| formula | symmetry | system | functional | remark | calculated E_g^dir [eV] | measured |
|---|---|---|---|---|---|---|
| layered hexagonal AlN | P63/mmc | (0001) surface, 10.4 Å film | HSE06@PBE | - | 4.575 | AlN (F-43m): smallest direct gap = 5.93 eV (film, spectroscopic ellipsometry) |
| hafnium germanate | I41/a | - | PBE | - | 4.105 | - |
| ordered AlP0.2As0.8 | R3m | (11-20) facet, 6.0 Å thick | HSE06 | - | 0.983 | - |
| PbSiAsSb | R3m | two-dimensional crystal, 1-layer-thick film | HSE06@PBE | - | 1.544 | - |
| PbHgTe2 | R3m | two-dimensional crystal, 2 layers thick | PBE+D3(BJ) | - | 0.486 | - |
| chalcopyrite copper indium telluride | - | (110) facet, 8.7 Å thick | HSE06 | - | 1.561 | bulk CuInTe2 (chalcopyrite, I-42d): band gap = 0.95 eV (298 K) |
| Cu3In2AlO6 | C2/m | (100) surface, 10.1 Å film | PBEsol | - | 0.800 | - |
| magnesium metasilicate | R3c | (11-20) facet, 9.8 Å thick | HSE06@PBE | - | 5.248 | bulk MgSiO3 (enstatite, Pbca): band gap = 8.8 eV (300 K, normal-incidence specular reflectance) |
| zinc-blende boron antimonide | - | (110) facet, 7.5 Å thick | r2SCAN+rVV10 | - | 1.147 | - |
| trirutile-type magnesium tantalate | - | (001) facet, 18.4 Å thick | PBE | - | 2.765 | MgTa2O6 (P42/mnm): optical gap = 4.28 eV (at an unstated temperature, from the absorption edge in transmission, on a single crystal) |
| hafnium nitride bromide | Pmmn | two-dimensional crystal, 2 layers thick | optB88-vdW | - | 2.302 | - |
| WZ indium phosphide | - | (10-10) facet, 3.6 Å thick | HSE06@PBE | - | 2.503 | InP (P63mc): band gap = 1.42 eV (nanostructure, 300 K, photoluminescence) |
| alpha-PbO2-type tin dioxide | Pbcn | (001) facet, 5.3 Å thick | HSE06@PBE | - | 2.392 | SnO2 (Pbcn): band gap = 3.74 eV (film, optical transmission) |
| ordered Ga0.5Al0.5N | Pmn21 | (100) facet, 9.5 Å thick | HSE06@PBE | - | 3.567 | - |
| ordered InSe0.75S0.25 | Cm | - | HSE06@PBE | - | 1.126 | - |
| chalcopyrite beryllium silicon nitride | - | (110) facet, 8.6 Å thick | RPBE | - | 2.900 | - |
| Bi2Sb2Te5Se | Cm | - | HSE06 | - | 0.395 | - |
| MgTaNbO6 | P42nm | (100) facet, 9.5 Å thick | HSE06@PBE | - | 4.830 | - |
| Au4O3S3 | C2 | (100) facet, 12.9 Å thick | LDA | - | 0.289 | - |
| BaMgC2O6 | R-3m | (11-20) surface, 7.5 Å film | HSE06@PBE | - | 5.738 | - |
| aluminum tantalate | I-4m2 | (100) facet, 7.6 Å thick | HSE06@PBE | - | 5.303 | - |
| β-gallium(II) sulfide | - | two-dimensional crystal, 1-layer-thick film | HSE06@PBE | - | 3.690 | bulk GaS (P63/mmc): smallest direct gap = 3.05 eV |
| α-cristobalite germanium dioxide | P41212 | (001) facet, 10.8 Å thick | r2SCAN | - | 2.710 | bulk GeO2 (rutile, P42/mnm): band gap = 4.68 eV (10 K, optical absorption) |
| ordered Hg0.5Zn0.5S | P3m1 | (11-20) facet, 8.0 Å thick | PBE | - | 1.500 | - |
| HfZrO4 | Pc | (010) surface, 10.1 Å film | PBEsol | - | 3.518 | - |
| CdSe | - | (110) film, about 9 Å thick, with S for the outermost Se | HSE06@PBE | - | 2.194 | - |
| Ga2AlAs3 | Cm | (010) facet, 18.1 Å thick | PBEsol | - | 0.975 | - |
| B2AlP2As | P3m1 | (11-20) facet, 7.0 Å thick | HSE06 | - | 1.580 | - |
| bismuth antimonide | R3m | (11-20) facet, 8.9 Å thick | WC | doubtful: the gap is so narrow that the bands may be crossed or inverted | 0.329 | - |
| Zn2SO | P4/mmm | (110) surface, 7.1 Å film | PBEsol | - | 1.555 | - |
| low cristobalite (silica) | - | (001) facet, 7.0 Å thick | LDA | - | 3.620 | bulk SiO2 (P42/mnm): optical gap = 8.75 eV (single crystal, 290 K, optical absorption threshold) |
| beta-Zr2N2S | - | - | PBE | - | 1.602 | - |